DFT results

formula & space group & case & lab value & theory & volume per atom [Å3/atom] \\
\hline
Sr2PtTiO6 & I4/m & - & - & HSE06 & 12 \\
Cu3Nb2O8 & P-1 & - & - & r2SCAN+rVV10 & 11 \\
NdCoAsH & P4/nmm & - & - & r2SCAN & 15 \\
Sc4SbS2 & Cmcm & - & - & r2SCAN+rVV10 & 20 \\
Ca3Al2O6 & P2_1 & - & Ca3Al2O6 (Pm-3m): volume = 13.43 Å³/atom (diffraction) & r2SCAN & 14 \\
DyRh3B & Pm-3m & - & volume = 14.48 Å³/atom (diffraction) & PBEsol & 14 \\
MgZnSn2O6 & R3 & - & - & r2SCAN & 11 \\
InWO4 & P-1 & - & - & r2SCAN & 12 \\
CsAuSiS3 & C2/m & - & - & r2SCAN+rVV10 & 28 \\
tetragonal perovskite SrSnO3 & - & - & SrSnO3 (Pnma): volume = 13.13 Å³/atom (diffraction) & HSE06 & 13 \\
BaNiSi2 & Cmcm & - & - & r2SCAN & 20 \\
Cu5Si & R32 & - & - & r2SCAN & 12 \\
Sr2Ag2NiO2Se2 & I4/mmm & - & - & r2SCAN+rVV10 & 18 \\
Li4Ni3V2Sb3O16 & Cm & - & - & r2SCAN+U & 11 \\
RuGa2 & Fddd & - & - & r2SCAN+rVV10 & 14 \\
MgFe2Sb2O9 & Pnma & - & - & r2SCAN+U & 13 \\
NaLiBi & P-62m & - & - & r2SCAN+rVV10 & 25 \\
B2 ScMg & Pm-3m & - & - & r2SCAN & 23 \\
La3PbO & Pm-3m & - & - & r2SCAN+rVV10 & 26 \\
Ta2Nb2Ru & R-3m & ISPIN = 1 & - & r2SCAN & 17 \\
Ca2Mg7 & R-3m & - & - & r2SCAN & 27 \\
Co5O8 & C2/m & - & - & r2SCAN & 10 \\
TiWSi & P-62m & ISPIN = 1 & - & r2SCAN & 15 \\
LiMg2Ag2 & Cmcm & - & - & r2SCAN & 18 \\
Sr16Rh8Ta7PO48 & I4/m & - & - & r2SCANh & 12 \\
Y3NiAl3Ge2 & P-62m & - & volume = 19.31 Å³/atom (diffraction) & r2SCAN & 19 \\
Lu3Cu3Ga8 & Immm & - & - & r2SCAN & 17 \\
TlBi11In20Se48 & F222 & - & - & HSEsol & 28 \\
Ba3TcO6 & C2/m & - & - & r2SCAN & 17 \\
Ag2CdGeTe4 & I-4 & - & - & r2SCAN & 32 \\
Ag3TeS & P-1 & - & - & r2SCAN & 23 \\
Tl2PdBr4 & P4/mmm & - & - & r2SCAN+rVV10 & 33 \\